First-principles data

DFT-PBEsol gives Au2In3Ag [P-4m2] a formation energy of -0.16 eV atom⁻¹.
DFT-r2SCAN predicts that CdZn5S5Se [P3m1] has a formation energy of -0.92 eV atom⁻¹.
DFT-PBEsol predicts that In7AlAs8 [R3m] has a formation energy of -0.21 eV atom⁻¹.
optB88-vdW predicts that ZnCN2 (zinc cyanamide) [I-42d] has a formation energy of -0.14 eV atom⁻¹.
rSCAN gives CaInAl [P-62m] (remark: doubtful: it includes the strain energy of another functional's geometry) a formation energy of -0.37 eV atom⁻¹.
DFT-HSE06 gives Rb3K3TeS2Se3 [R3] a formation energy of -1.01 eV atom⁻¹.
DFT-r2SCAN predicts that CuAl4InO8 [R3m] has a formation energy of -2.57 eV atom⁻¹.
DFT-r2SCAN predicts that Nb5Ga [P2/m] has a formation energy of -0.15 eV atom⁻¹.
vdW-DF-cx predicts that TaNi5 [Cmmm] (remark: doubtful: it includes the strain energy of another functional's geometry) has a formation energy of -0.25 eV atom⁻¹.
GAM gives Sc3Y2GaN6 [P-6m2] (remark: doubtful: it includes the strain energy of another functional's geometry) a formation energy of -0.87 eV atom⁻¹.
vdW-DF3-opt2 predicts that Hf2CuAl [Amm2] has a formation energy of -0.25 eV atom⁻¹.
r2SCAN+rVV10 predicts that Cd2Hg5Te7 [R3m] (remark: doubtful: it includes the strain energy of another functional's geometry) has a formation energy of -0.25 eV atom⁻¹.
DFT-PBEsol predicts that Y2Pt3PdGa2 [P3m1] has a formation energy of -1.02 eV atom⁻¹.
SevenNet-0 (machine-learned potential) predicts that InZrF5 [Imm2] (remark: doubtful) has a formation energy of -3.08 eV atom⁻¹.
HSE06+D3(BJ) predicts that PdSnSe4 [C2/m] has a formation energy of -0.39 eV atom⁻¹.
r2SCAN-L predicts that SrTiNiAs2 [I-4m2] has a formation energy of -0.95 eV atom⁻¹.
rVV10 predicts that MgSn2HgTe4 [P2/m] (remark: doubtful: it includes the strain energy of another functional's geometry) has a formation energy of -0.30 eV atom⁻¹.
DFT (LDA) gives ZnIn3PTe4 [P1] a formation energy of -0.32 eV atom⁻¹.
DFT-PBEsol gives Ba4Pt4Zn3Cd [Imm2] a formation energy of -0.58 eV atom⁻¹.
AM05 gives CaSn2Se3 [Immm] (remark: doubtful: it includes the strain energy of another functional's geometry) a formation energy of -0.92 eV atom⁻¹.
DFT (LDA) predicts that Cs2Li2PtO4 [C2/m] (remark: doubtful: it includes the strain energy of another functional's geometry) has a formation energy of -1.51 eV atom⁻¹.
DFT-r2SCAN gives Ag4CaBi2 [R-3m] a formation energy of -0.21 eV atom⁻¹.
DFT-PBEsol gives Mg2ZnO3 [I4/mmm] a formation energy of -2.35 eV atom⁻¹.
rVV10 gives Ti3S2Se2Te2 [P3m1] a formation energy of -1.06 eV atom⁻¹.
SevenNet-0 (machine-learned potential) predicts that BeSiP2 [Pna21] has a formation energy of -0.40 eV atom⁻¹.
DFT-PBEsol gives PdSn2 [Fm-3m] a formation energy of -0.43 eV atom⁻¹. In experiments on PdSn2 (I41/acd), the formation enthalpy is -150 kJ/mol (at 300 K, by direct drop calorimetry).
DFT-PBEsol gives InB3AsBi3 [Amm2] a formation energy of 0.62 eV atom⁻¹.
DFT (LDA) predicts that MgAgInSi [Cm] has a formation energy of 0.06 eV atom⁻¹.
DFT-HSE06 predicts that PdPtNi8 [P4/m] (remark: doubtful: it relaxed to a cell whose proportions differ from the given one's by over 8%) has a formation energy of -0.19 eV atom⁻¹.
r2SCAN+SOC gives ZrCuIn5 [P4/mmm] a formation energy of -0.14 eV atom⁻¹.
DFT-PBEsol predicts that Sn2Ge3Se2S3 [Cm] has a formation energy of -0.32 eV atom⁻¹.
DFT-r2SCAN predicts that NaBrCl2 [R-3m] (remark: doubtful: it relaxed to a cell whose proportions differ from the given one's by over 8%) has a formation energy of -0.97 eV atom⁻¹.